DFT results

According to AM05, LiScAuTl [F-43m, cubic] (remark: doubtful: the gap is so narrow that the bands may be crossed or inverted) has a calculated E_g of 0.1 eV.
At the SevenNet-0 (machine-learned potential) level, vanadium dioxide(R) (remark: doubtful: it relaxed to a cell whose proportions differ from the given one's by over 8%) shows a lowest Γ-point phonon frequency excluding acoustic modes (imaginary reported as negative) of -65.87 1/cm.
At the mBJ level, KGeF3 [P2_1/m, monoclinic] (remark: doubtful) shows a hole effective mass m_h* harmonically averaged over directions of 3.073 m_0.
At the LDA level, Mg2LaZn2 [I4/mmm] (-3% biaxial strain in the (110) plane, other dimensions held) shows a calculated E_g of 0.0 eV.
According to AM05, VMoTaO6 [P4_2nm, tetragonal] (remark: not the ground state) has a net spin moment of 0.4 μ_B/atom.
According to r²SCAN, BaTeI [Immm, orthorhombic] has a cell parameter a of 4.910 angstrom, a b of 6.721 angstrom, a lattice parameter c of 16.30 angstrom, a mass per unit volume of 4.838 g/cm3 and an average distance from each atom to its closest neighbor of 3.273 angstrom.
According to HSE06, Ga4SiGeS2 [I-4, tetragonal] has an E_f of -0.3 eV atom⁻¹.
According to HSE06, ZrCrGe [I4/mmm, tetragonal] has a density of states N(E) averaged over approximately E_F ± 0.4 eV of 0.361 states/eV per atom.
According to HSE06, SrTeF6 [C2/m, monoclinic] (remark: doubtful) has a hole effective mass m_h* harmonically averaged over directions of 1.232 m_0.
At the LDA level, CaLaAgSeTe2 [Cmcm, orthorhombic] (remark: doubtful: it includes the strain energy of another functional's geometry) shows an E_f of -1.3 eV atom⁻¹.
At the r²SCAN level, aluminum monotelluride [Fm-3m, cubic] (uniaxial [001] strain of +1.5%, laterally clamped) shows a lowest Γ-point phonon frequency excluding acoustic modes (imaginary reported as negative) of 80.39 1/cm.
According to GGA-PBEsol, zircon-type yttrium orthovanadate has a cell parameter a of 7.108 angstrom, a lattice parameter c of 6.246 angstrom, a mass per unit volume of 4.290 g/cm3, an average distance from each atom to its closest neighbor of 1.806 angstrom and a mean separation ⟨d⟩ between yttrium and its 8 closest neighbors of 2.353 angstrom. When it is measured, a = 7.133, c = 6.291 Å (zircon, single crystal) and the density is 4.22 g/cm³ (298 K).
According to GW (G0W0@HSE06), Mg2Zn3O5 [Cm, monoclinic] has a calculated E_g of 4.1 eV. When Zn0.6Mg0.4O (alloy, wurtzite, P63mc) is measured, the optical gap is 4.35 eV (film, 298 K, direct-gap plot, excitonic edge, barrier layer, optical transmittance).
At the LDA level, Mg2Pb4TeSSe4 [C2/m, monoclinic] shows a calculated lowest direct band-gap energy E_dir of 0.335 eV.
At the SCAN level, Sc2AuIn [P4/mmm, tetragonal] (at 2 GPa) shows a density of states N(E) averaged over approximately E_F ± 0.2 eV of 0.603 states/eV per atom.
According to rev-vdW-DF2, V4WRu [P4/mmm, tetragonal] has a calculated E_g of 0.0 eV.
At the GGA-PBEsol level, B2Al4N3As3 [P3m1, trigonal] shows a mean atomic volume of 13 A^3/atom.
At the r²SCAN level, CdSiCl6 [R-3, rhombohedral] shows a static k value of 12.
According to GGA-PBEsol, TiIn3 [I4/mmm] (remark: without LO-TO splitting) has a top zone-centre optical mode of 196 1/cm.
According to vdW-DF3-opt2, Pt2Mo-type VNi2 [Immm, orthorhombic] (uniaxially strained by +2% along [001]) has a mean atomic volume of 11 A^3/atom. Experimentally, unstrained VNi2 (Immm) has a volume of 11.57 Å³/atom (diffraction).
According to GLLB-SC, Sr3SbBr3 [Pm-3m] has a hole effective mass m_h* harmonically averaged over directions of 0.454 m_0.
At the BEEF-vdW level, Rb4ClBr3 [Pm-3m, cubic] (uniaxial [110] strain of +2.4%, laterally clamped) shows a calculated lowest direct band-gap energy E_dir of 4.247 eV.
At the LDA level, La2SrSnO6 [R-3, rhombohedral] shows a lowest Γ-point phonon frequency excluding acoustic modes (imaginary reported as negative) of 117.2 1/cm.
At the PET-OMAD-S (machine-learned potential) level, Al3As2Sb [I-4m2, tetragonal] shows a shear modulus (VRH average) of 32.38 GPa, a Hill Young's modulus E_H of 82.43 GPa, an elastic tensor component C11 of 109.1 GPa, an elastic tensor component C12 of 26.32 GPa, an elastic tensor component C13 of 46.33 GPa and an elastic tensor component C33 of 87.72 GPa.